Calculated properties

Within DFT-PBEsol, the (110) face of 3C-gallium phosphide (slab thickness = 11.5 Å) is found to have a mean distance to the nearest neighbour of 2.338 Å, a distance between the film's outermost nuclei of 10.05 Å and a shortest distance between two atoms of 2.321 Å. Experimentally, YPO4 (I41/amd) has a volume of 11.87 Å³/atom (diffraction). xenotime yttrium phosphate (I41/amd) was studied in DFT-PBEsol, where its volume equals 12 Å³ per atom. A neutral cadmium-site vacancy in cubic spinel cadmium indate (supercell of 28 atoms) was studied in DFT (r2SCAN), where its net spin moment of the cell equals 2 μB and its largest spin moment on one atom equals 0.427 μB. Within DFT-PBE, Zn substituting for Ni in LaNiBN (P4/nmm) (1 in 8) is found to have a density of states within about 0.4 eV of the Fermi level of 0.453 states/eV per atom. Within PBE+D4, a two-dimensional crystal of Bi3Se4 (R-3m) (2-layer) is found to have a density of states within about 0.2 eV of the Fermi level of 0.357 states/eV per atom. A neutral N vacancy (site 3 of 4) in Ge3N4 (P31c) (28-atom cell) was studied in DFT-PBEsol (remark: doubtful), where its net spin moment of the cell equals 0.497 μB. Within DFT-PBEsol, the (11-20) face of La3O6Y (P3m1) (slab thickness = 7.7 Å) is found to have a mean distance to the nearest neighbour of 2.248 Å, a distance between the film's outermost nuclei of 6.177 Å and a shortest distance between two atoms of 2.121 Å. Within DFT-PBEsol, rocksalt cadmium oxide is found to have a density of states within about 0.4 eV of the Fermi level of 0.282 states/eV per atom. Within DFT-PBEsol, a mercury substitutional on indium (site 1 of 3) in AlIn3S6 (R3) (1 in every 9 substituted) (remark: doubtful: the moment doesn't fit the electron count, so bands are partly filled on this k-mesh) is found to have a net spin moment of the cell of 0.750 μB and a largest spin moment on one atom of 0.102 μB. The (100) face of Mg2N4SiSn (I-4) (slab thickness = 11.8 Å) was studied in DFT-PBEsol, where its electron affinity equals 5.1 eV. The (11-20) face of AuIn4Pt (R-3m) (slab thickness = 9.3 Å) was studied in DFT-PBE (remark: doubtful), where its density of states within about 0.2 eV of the Fermi level equals 0.523 states/eV per atom. In the lab, ZrO2 (Pca21) shows a volume of 11.28 Å³/atom (diffraction). Within rigid-ion Morse (force field), zirconia (Pca21) is found to have a volume of 11 Å³ per atom. SnAl2GeO6 (R3) was studied in DFT-PBEsol, where its volume equals 10 Å³ per atom. Within DFT-PBE, rocksalt lanthanum phosphide (remark: doubtful) is found to have a density of states within about 0.2 eV of the Fermi level of 0.083 states/eV per atom. The neutral lithium interstitial in MgO2Zn (Cm) (36-atom supercell, referenced to the pure elements) was studied in vdW-DF-C09 (remark: doubtful: it includes the strain energy of another functional's geometry), where its defect formation energy equals 0.4 eV. Within DFT-PBEsol, the (11-20) face of AlAs3Ga3P (R3m) (slab thickness = 9.9 Å) is found to have a mean distance to the nearest neighbour of 2.401 Å, a distance between the film's outermost nuclei of 8.536 Å and a shortest distance between two atoms of 2.316 Å. A neutral Se-on-W antisite in WMoSe2Te2 (P-6m2) (24-atom cell) was studied in r²SCAN+rVV10, where its calculated widest gap near the Fermi level equals 0.270 eV and its calculated gap between filled and empty levels equals 0.152 eV. Within DFT (r2SCAN), a two-dimensional crystal of S4SnZr (P2/m) (2-layer) is found to have an ionization potential of 6.9 eV. The (101) face of L10 FeNi (P4/mmm) (slab thickness = 12.1 Å) was studied in PET-OMat-S (machine-learned potential), where its surface energy equals 2.1 J/m². The (110) face of L21 AgAuZn2 (slab thickness = 6.6 Å) was studied in r²SCAN+rVV10, where its density of states within about 0.2 eV of the Fermi level equals 0.342 states/eV per atom. Within DFT (LDA), a chlorine substitutional on sulfur (next to 3 Ge and 3 Sc) in Ge2S5Sc2 (P-3m1) (1 in every 20 substituted) (remark: doubtful: the moment doesn't fit the electron count, so bands are partly filled on this k-mesh) is found to have a net spin moment of the cell of 0.551 μB and a largest spin moment on one atom of 0.094 μB. Within r²SCAN+rVV10, the (111) face of Al3Cu (Pm-3m) (slab thickness = 6.7 Å) (remark: doubtful: it includes the strain energy of another functional's geometry) is found to have a surface energy of 1.0 J/m². Within DFT (r2SCAN), the (010) face of GaIn2N4Y (Cm) (slab thickness = 8.9 Å) is found to have a mean distance to the nearest neighbour of 2.027 Å, a distance between the film's outermost nuclei of 7.529 Å and a shortest distance between two atoms of 1.844 Å. Within HSE06@PBE, a two-dimensional crystal of In2SSe (R3m) (2-layer) (remark: doubtful) is found to have an electron affinity of 4.7 eV. Within DFT-PBE, the (11-20) face of MgSSnTe (R3m) (slab thickness = 14.2 Å) is found to have an electron affinity of 3.5 eV. The (010) face of Mg2STe3Zn2 (Cm) (slab thickness = 10.6 Å) was studied in DFT-PBEsol, where its electron affinity equals 3.5 eV. In experiments on undoped MgO (phase not stated), the band gap is 7.8 eV (bulk value, approximate). Within mBJ, a neutral oxygen-site vacancy in B4 magnesium oxide (supercell of 36 atoms) is found to have a calculated widest gap near the Fermi level of 3.922 eV and a calculated gap between filled and empty levels of 3.922 eV. Within DFT-PBEsol, AlBiGaSb (R3m) (remark: doubtful: it includes the strain energy of another functional's geometry) is found to have an energy of formation of 0.0 eV per atom. Si3GeO8 (C2) was studied in PBE+D3 (remark: doubtful: it includes the strain energy of another functional's geometry), where its energy of formation equals -2.5 eV per atom. Within DFT (LDA), Na3O9SbTa2 (P-3m1) is found to have an energy of formation of -2.6 eV per atom. Within DFT-PBEsol, the (001) face of Al2Zn (Immm) (slab thickness = 8.5 Å) is found to have a density of states within about 0.2 eV of the Fermi level of 0.361 states/eV per atom. The (110) face of AuPd (P4/nmm) (slab thickness = 8.1 Å) was studied in DFT-PBE, where its work function equals 5.2 eV.